DFT results

tetragonal Ag1 In2 Sn1 Sr1 (I4mm); PET-OMat-S (machine-learned potential); incompressibility: 40 GPa
orthorhombic Ba1 Sc2 Te4 (Cmcm), Cd-for-Sc substitution, substitution level 1/8; PET-OMAD-S+D3(BJ) (machine-learned potential); energy of substitution: 3.00 eV
YSc2Pd4In (R-3m); LDA; calculated E_gap: 0.00 eV
tetragonal Co1 Ta2 (I4/mcm); HSEsol; calculated E_gap: 0.00 eV; vs lab value: band gap 0 eV (C16, a metal, no gap)
tetragonal In3 Sc12 Ti1 (P4/mmm), Al-for-In substitution (site 1 of 2), substitution level 1/6; PBEsol; energy of substitution: 0.21 eV
monoclinic ordered Al0.25Ga0.75Te0.5S0.25Se0.25 (Cm); r2SCAN+D3(BJ); conduction-band effective mass: 0.37 m0
rhombohedral Ir2 Ni1 Pd1(11-20) surface (R-3m), 8.1 Å thick; r2SCAN; surface energy: 2.56 J m⁻²
BaAgGa3 (I4mm), (100) surface, 6.7 Å film; r2SCAN (remark: doubtful); electronic DOS in a window of about ±0.2 eV centered on the Fermi energy: 0.659 states/eV per atom
MgHg2Zn2S5 (R3m), neutral S vacancy (site 1 of 5), 30-atom cell, from the pure elements; WC (remark: doubtful: it includes the strain energy of another functional's geometry); formation energy E_f: 2.85 eV
trigonal ordered Sn0.2Si0.8C (P3m1), Ga-for-Si substitution (site 1 of 4), substitution level 1/16; MACE-MPA-0 (machine-learned potential); energy of substitution: 1.13 eV
Au3Cu7Ga4 (P-1); r2SCAN+rVV10; electronic DOS in a window of about ±0.4 eV centered on the Fermi energy: 0.284 states/eV per atom
orthorhombic H3 O2 Rb1 (Cmc21), K-for-Rb substitution, substitution level 1/6; HSE06; energy of substitution: -0.03 eV
tetragonal Al5 Ni2 Ru1 Ti2(101) surface (P4/mmm), 8.6 Å thick; HISS; electronic DOS in a window of about ±0.2 eV centered on the Fermi energy: 0.437 states/eV per atom
tetragonal Co3 Mn1 (I4/mmm); r2SCAN; net magnetic moment μ: 2.08 μ_B/atom; vs lab value: Co0.75Mn0.25 (alloy, Fm-3m): saturation moment per atom 0.5 μB (magnetisation)
tetragonal Fe5 Mn2 Ni7 (P4/mmm), Ag-for-Ni substitution (site 2 of 4), doped with 7.14% silver; PBEsol; lattice constant a: 2.466 Å; length of lattice vector c: 25.15 Å; average of the 12 shortest interatomic distances from the doping site: 2.580 Å; relative change in volume per atom: 2.308 %
tetragonal In5 Ti2 (P4/mbm), Nb-for-Ti substitution, substitution level 1/8; r2SCAN; lattice constant a: 10.03 Å; length of lattice vector c: 2.990 Å; average of the 12 shortest interatomic distances from the doping site: 3.018 Å; relative change in volume per atom: 0.034 %
orthorhombic Cr3 Mo1 V4 (Pmmm), Co-for-Cr substitution (14-fold site), substitution level 1/12; HSE06; energy of substitution: -1.30 eV
tetragonal Ca3 Mg4 Sc1(110) surface (P4/mmm), 10.7 Å thick; r2SCAN+D3(BJ); surface energy: 0.84 J m⁻²
CdHg2ZnTe4 (P-4m2), neutral Cd-on-Zn antisite, 32-atom cell; HSE06; calculated largest spacing between adjacent energy levels near the Fermi level: 0.771 eV; calculated gap between the highest occupied and lowest unoccupied levels: 0.771 eV
rhombohedral Ga5 Zn3 (R-3m), Ag-for-Zn substitution, substitution level 1/12; LDA (remark: doubtful: it includes the strain energy of another functional's geometry); energy of substitution: -0.19 eV
cubic Li1 Ru1 Si1 Ta1(110) surface (F-43m), 14.8 Å thick; HSE06; calculated E_gap: 0.00 eV
WTi2VO8 (Cmmm); HISS (remark: not the ground state); maximum atom-resolved spin moment: 1.719 μB
Ti3Rh (Cmcm); rVV10; electronic DOS in a window of about ±0.2 eV centered on the Fermi energy: 1.012 states/eV per atom
wurtzite magnesium telluride, vanadium-for-Mg substitution, substitution level 1/18; optB88-vdW; calculated gap between the highest occupied and lowest unoccupied levels: 0.000 eV
LaTiO3 (P-1), neutral La interstitial, 30-atom cell, from the pure elements; MACE-MPA-0 (machine-learned potential); formation energy E_f: 0.58 eV
rhombohedral Al2 Ir1 La1(11-20) surface (R3m), 8.7 Å thick; PBEsol; surface energy: 1.34 J m⁻²
orthorhombic Fe3 N2(001) surface (Pnma), 22.0 Å thick; r2SCAN; average nearest-neighbour interatomic distance: 2.001 Å; slab thickness d between the centres of the outermost atoms: 21.02 Å; minimum interatomic distance: 1.864 Å
hexagonal dinickel germanide (Ni2Ge) (P-62m), neutral missing Ni atom (12-fold site), 27-site supercell, μ_Ge at the Ge-rich limit; HSE06 (remark: doubtful: it includes the strain energy of another functional's geometry); formation energy E_f: 0.34 eV
tetragonal strontium titanate, Ta-for-Sr substitution, substitution level 1/8; r2SCAN; total magnetic moment per cell: 3 μB
tetragonal As1 Fe2 P1 Sr1 (I4mm), Sn-for-As substitution, substitution level 1/5; r2SCAN; electronic DOS in a window of about ±0.4 eV centered on the Fermi energy: 0.658 states/eV per atom
WCoNi2Si5 (P3m1); MACE-MPA-0 (machine-learned potential); incompressibility: 173 GPa
tetragonal Al5 Co1 Nb1 (P4/mmm); HSE06; calculated E_gap: 0.00 eV